Computed values

Task: estimate the DFT (LDA) result for InAl3P3Sb (Pmm2).
Answer: calculated minimum direct band gap 0.896 eV

Task: estimate the DFT-PBEsol result for Fe$_3$CrTa$_4$ (I4/mmm) (I4/mmm order with 50% unlike pairs).
Answer: D(E) averaged from about 0.4 eV below to about 0.4 eV above E$_F$ 0.786 states/eV per atom, spin polarisation near the Fermi level 35.76 %, largest on-site spin moment 1.042 μB and configurational energy (P4/mmm ordering taken as zero) -5.184 meV per atom

Task: estimate the DFT-r2SCAN result for In$_4$AuNi$_2$ (R$\bar{3}$m).
Answer: D(E) averaged from about 0.2 eV below to about 0.2 eV above E$_F$ 0.466 states/eV per atom, Hill-averaged shear modulus G$_H$ 29.33 GPa, Young's modulus (Voigt–Reuss–Hill average) 79.56 GPa, C$_{11}$ 118.1 GPa, C$_{12}$ 76.69 GPa and C$_{13}$ 76.31 GPa

Q: What does r2SCAN+rVV10 give for rokühnite (H$_4$FeO$_2$Cl$_2$) (+3% uniaxial strain along [001])?
A: The largest on-site spin moment is 3.632 μB.

Task: estimate the DFT-r2SCAN result for Ge5Si7C4 (Pm).
Answer: mean atomic volume 15.6 A^3/atom

When HCl (Cmc21) at ambient pressure is measured, the volume is 19.77 Å³/atom (diffraction).
Task: estimate the DFT (LDA) result for HCl (Pm$\bar{3}$m) (at 1.5 GPa).
Answer: mean atomic volume 11.0 A^3/atom

Task: estimate the PBEsol+DMFT result for TaCoPt2Al4 (P4/mmm) (on the lattice of TaCoNi2Al4).
Answer: calculated band gap 0.00 eV

Task: estimate the SCAN result for Ni$_2$CoTi$_3$Si$_3$ (P3m1).
Answer: D(E) averaged from about 0.2 eV below to about 0.2 eV above E$_F$ 0.498 states/eV per atom

Q: What does SevenNet-l3i5 (machine-learned potential) give for La2TiZnSb2O2 (P-4m2)?
A: The Hill-averaged shear modulus G$_H$ is 19.30 GPa, the Young's modulus (Voigt–Reuss–Hill average) is 52.45 GPa, the C$_{11}$ is 97.33 GPa, the C$_{12}$ is 58.80 GPa, the C$_{13}$ is 50.49 GPa and the C$_{33}$ is 64.45 GPa.

Task: estimate the DFT-PBEsol result for Mg4HgPbSe4Te2 (Cm) (+3% biaxial strain in the (010) plane, other dimensions held).
Answer: reciprocal of the direction-averaged inverse hole effective mass 0.852 m_0, energy relative to the unstrained structure 13.08 meV per atom and half-trace of the in-plane stress tensor (compression negative) 2.218 GPa

Q: What does vdW-DF-C09 give for PdFeLa$_2$Ge$_4$ (Amm2) (no spin) (remark: doubtful: it includes the strain energy of another functional's geometry)?
A: The energy relative to the ferromagnetically initialized state is -63.99 meV per Fe atom.

Measurements on CaV2O4 (Pnma) find a volume of 10.54 Å³/atom (diffraction).
Q: What does DFT-HSE06 give for CaV2O4 (Cmcm) (remark: not the ground state; doubtful)?
A: The mean atomic volume is 10.0 A^3/atom.